Compound	Symmetry	System	Method	Remark	Result	experimental value
cubic CdS	#216	C dopant on a S site, sublattice concentration 1/16	r2SCAN	doubtful	max. atomic spin moment ms 0.638 Bohr magnetons	-
rhombohedral ZnCd4S4Te	#160	Cu dopant on a Cd site (site 4 of 4), sublattice concentration 1/16	PBEsol	doubtful: it includes the strain energy of another functional's geometry	energy of substitution 1.2 eV	-
4H-SnS2	#186	-	LDA	-	calculated largest energy gap near the Fermi level 1.110 eV; calculated HOMO-LUMO energy gap ΔEHL 1.110 eV	band gap 2.22 eV (4-layer polytype, optical absorption)
monoclinic Fe2La2P2N(110)	#12	d_slab = 10.4 Å	PBEsol	-	WF 2.2 eV	-
Y2IrNiAl	Imm2	neutral Y vacancy, 30-atom cell	r2SCAN	-	mean outward displacement of first-shell atoms from the defect site -0.011 Å; maximum displacement of a host atom from its unrelaxed position 0.251 Å	-
monoclinic InSr2SbO6	#12	neutral Sr monovacancy, 30-atom simulation cell	PBEsol	-	net spin magnetization integrated over the cell 1.959 Bohr magnetons; max. atomic spin moment ms 0.207 Bohr magnetons	-
tetragonal Co2YGe2	#139	-	r2SCAN	-	average volume per atom 16 Å^3/atom	-
cubic CoFe2Ge	#216	Cu dopant on a Co site, doped with 25% copper	r2SCAN	-	mean density of states in a window of roughly ±0.4 eV centred on EF 0.464 states/eV per atom; spin polarization around the Fermi energy -17.49 %; net spin magnetization integrated over the cell 22.05 Bohr magnetons; max. atomic spin moment ms 2.802 Bohr magnetons	-
orthorhombic Ga4P3As	#36	neutral As monovacancy, 32-atom simulation cell	r2SCAN	-	net spin magnetization integrated over the cell 0.926 Bohr magnetons; max. atomic spin moment ms 0.101 Bohr magnetons	-
tetragonal IrHf2Si2(100)	#127	d_slab = 12.4 Å	PBEsol	-	mean density of states in a window of roughly ±0.2 eV centred on EF 0.353 states/eV per atom	-
tetragonal CoCuCsS2(100)	#119	d_slab = 7.7 Å	PBEsol	-	WF 3.7 eV	-
tetragonal Al8Rh(110)	#139	d_slab = 11.9 Å	HSEsol	doubtful: it includes the strain energy of another functional's geometry	surface energy γ 1.2 J m⁻²	-
triclinic Mo2Sc2B3	#2	-	HSE06	-	average volume per atom 14 Å^3/atom	-
Sc2Ru3Al	Cmmm	(010) surface, 19.7 Å film	optB88-vdW	-	WF 4.5 eV	-
orthorhombic CoRuTi2Si2(100)	#31	d_slab = 3.8 Å	HSE06	-	calculated bandgap energy 0.0 eV	-
tetrataenite (NiFe)	-	-	r2SCAN	doubtful: the cell and its end members may not have kept one structure	mixing energy relative to Ni and Fe in the Fm-3m structure -477.5 meV atom⁻¹	-
tetragonal AlHf4P(100)	#97	d_slab = 6.5 Å	r2SCAN	-	mean density of states in a window of roughly ±0.2 eV centred on EF 0.636 states/eV per atom	-
monoclinic TlAsSe3(100)	#4	d_slab = 14.3 Å	HISS	-	calculated bandgap energy 1.6 eV	-
La2Pt3NiIn2	P3m1	neutral In-on-Ni antisite, 32-atom cell	PBEsol	-	mean density of states in a window of roughly ±0.4 eV centred on EF 0.542 states/eV per atom	-
monoclinic Sn3Si5CGe7	#8	-	TM	-	mean density of states in a window of roughly ±0.4 eV centred on EF 0.108 states/eV per atom	-
tetragonal In3Ni	#136	-	HSEsol	-	calculated bandgap energy 0.0 eV	-
trigonal Zr3Se2Te4	#164	Ta dopant on a Zr site (next to 6 Te), sublattice concentration 1/12	PET-MAD-S 1.6 (machine-learned potential)	doubtful: it includes the strain energy of another functional's geometry	energy of substitution 2.1 eV	-
tetragonal SnPdRh2	#139	neutral Pd monovacancy, vs. pure elements, 32 atoms/cell	PET-OMAD-S (machine-learned potential)	-	E_f 1.2 eV	-
monoclinic Zn4HgSeTe4	#8	-	HSE06	-	unit-cell edge length a 22.58 Å; b lattice parameter 4.338 Å; lattice parameter c 6.122 Å; density 6.045 g/cc; mean nearest-neighbor separation 2.608 Å; conventional-cell β 105.6 degrees	-